DFT results

Q: What does SevenNet-0 (machine-learned potential) give for Sb substituting for Ge (site 3 of 3) in LiCo6Ge6 [P-31m] (1 in 18)?
A: The energy of substitution is 0.13 eV.

Q: What does GFN1-xTB (tight binding) give for a tellurium-for-selenium substitution (site 3 of 4) in TaMo3S4Se4 [P1] (1 in 8)?
A: The DOS near EF (about ±0.4 eV) is 0.325 states/eV per atom.

Task: estimate the DFT (PBEsol) result for RhPdAs [P-62m].
Answer: frequency of the lowest Γ-point optical mode (negative values denote imaginary frequencies) 72.93 cm⁻¹

Q: What does SCAN+rVV10 give for NbPd2 [I4/mmm]?
A: The DOS near EF (about ±0.2 eV) is 0.512 states/eV per atom and the average Fermi velocity is 4.184 10⁵ m/s.

Q: What does vdW-DF3-opt1 give for Ta3B4 [Immm]?
A: The DOS near EF (about ±0.4 eV) is 0.275 states/eV per atom.

Q: What does GW (G0W0@PBEsol) give for Ca4Zn4AsP3H4 [Cm]?
A: The theoretical electronic band gap is 1.66 eV.

Q: What does DFT (PBEsol) give for a neutral Zr vacancy in ZrMnRh2 [P4/mmm] (32-atom cell, from the pure elements) (remark: not the ground state)?
A: The ΔEf is 4.29 eV.

Task: estimate the DFT (PBEsol) result for W2Ir9Ni [P4/mmm].
Answer: DOS near EF (about ±0.4 eV) 0.760 states/eV per atom

Q: What does r²SCAN+D3(BJ) give for a neutral iodine self-interstitial in NbVI6 [P-31m] (24-atom cell)?
A: The maximum change in position of a host atom is 0.388 Å.

Q: What does r²SCAN+SOC give for a (10-10) slab of BaAg2Al [P6_3/mmc] (4.0 Å film)?
A: The work function Φ is 3.39 eV.

Task: estimate the r2SCAN meta-GGA result for PaCl4 [I41/amd].
Answer: volume 26.7 Å³ per atom
When it is measured, the volume is 26.25 Å³/atom (diffraction).

Task: estimate the DFT-LDA result for a (11-20) slab of TiPd2In [P6_3/mmc] (8.7 Å film).
Answer: work function Φ 4.22 eV

Task: estimate the DFT (PBEsol) result for a (100) slab of ZrFe4Si2 [P4_2/mnm] (10.3 Å film).
Answer: magnetic moment per atom 0.58 μB per atom

Task: estimate the DD-PBE0 result for Co substituting for Cd in CdIn2O4 [I41/amd] (1 in 4) (remark: doubtful).
Answer: theoretical largest gap near EF 2.272 eV

Q: What does r2SCAN meta-GGA give for CoCu2Al2 [I4mm]?
A: The formation enthalpy is -0.21 eV/atom.

Task: estimate the DFT-LDA result for a neutral zirconium-site vacancy (site 2 of 2) in Zr4C2SbS [P-6m2] (32-atom cell, from the pure elements) (remark: doubtful: it includes the strain energy of another functional's geometry).
Answer: ΔEf 4.70 eV

Task: estimate the PBEsol+DMFT result for a (100) slab of TiPd2Sn [I4/mmm] (4.3 Å film).
Answer: max. long-lived d moment (PM state) 0.393 μB, largest instantaneous d-shell magnetic moment 1.676 μB and quasiparticle mass renormalization 1.291

Task: estimate the DFT (PBEsol) result for Ru4CuAl5 [P4/mmm].
Answer: formation enthalpy -0.59 eV/atom

Q: What does PBEsol+D3(BJ) give for ordered Cd0.8Zn0.2Se0.8S0.2 [P1]?
A: The electron band mass is 0.07 m0.

Q: What does PET-MAD-S 1.6 (machine-learned potential) give for a (100) slab of SrPdAuSi2 [I-4m2] (8.7 Å film)?
A: The surface formation energy is 1.01 J/m2.

Task: estimate the r2SCAN meta-GGA result for a tungsten-for-chromium substitution in Hf2CrSi2 [P4/mbm] (1 in 6).
Answer: lattice constant a 6.498 Å, lattice constant c 3.795 Å, average distance from the dopant site to its 4 nearest neighbors 2.584 Å and volume change per atom 0.758 %

Task: estimate the HSE06 hybrid DFT result for In substituting for Al (3-fold site) in IrAl3 [P63/mmc] (4.17% In).
Answer: DOS near EF (about ±0.4 eV) 0.162 states/eV per atom

Task: estimate the r2SCAN meta-GGA result for the (101) surface of CoNi5 [P4/mmm] (7.1 Å film).
Answer: work function Φ 4.36 eV

Task: estimate the HSE06 hybrid DFT result for an iron-for-cobalt substitution (next to 2 Co, 4 Cr and 6 Hf) in HfCrCo [Amm2] (1 in 12).
Answer: energy of substitution 0.84 eV

Task: estimate the DFT (PBEsol) result for MgAg2Cu [I4/mmm].
Answer: DOS near EF (about ±0.2 eV) 0.289 states/eV per atom, average Fermi velocity 12.18 10⁵ m/s, Hill-averaged shear modulus GH 33.29 GPa, E_VRH 90.00 GPa, elastic constant C11 124.7 GPa and elastic constant C12 92.43 GPa

Task: estimate the r2SCAN meta-GGA result for Ta8CoNi3Al12 [R-3m].
Answer: volume 14.6 Å³ per atom

Task: estimate the MS1 result for a two-dimensional (2D) nanosheet of InSnCrF6 [P3] (1 layer).
Answer: magnetic moment per atom 0.33 μB per atom

Task: estimate the MACE-MPA-0 (machine-learned potential) result for a chlorine-for-selenium substitution (4-fold site) in PbCd3Se2Te2 [Cm] (1 in 8).
Answer: energy of substitution -0.46 eV

Q: What does HSE06 hybrid DFT give for a neutral Fe-on-Ag antisite (site 2 of 2) in FeAg2ZnO4 [P2/m] (32-atom cell)?
A: The DOS near EF (about ±0.4 eV) is 0.086 states/eV per atom, the spin polarization near EF is 98.12 %, the net spin magnetic moment per cell is 21 μB and the maximum spin magnetic moment on a single atom is 3.743 μB.

Q: What does r²SCAN+SOC give for Au3In4Sb2 [Immm] (remark: doubtful)?
A: The DOS near EF (about ±0.2 eV) is 0.271 states/eV per atom.

Task: estimate the HSE06 hybrid DFT result for Cu substituting for Ag in K3Ag2F7 [Ccce] (1 in 4) (remark: doubtful: it includes the strain energy of another functional's geometry).
Answer: energy of substitution -3.16 eV

Task: estimate the MACE-MPA-0 (machine-learned potential) result for an arsenic-for-selenium substitution in TaMoS3Se [R3m] (1 in 4) (remark: doubtful: it includes the strain energy of another functional's geometry).
Answer: energy of substitution 1.25 eV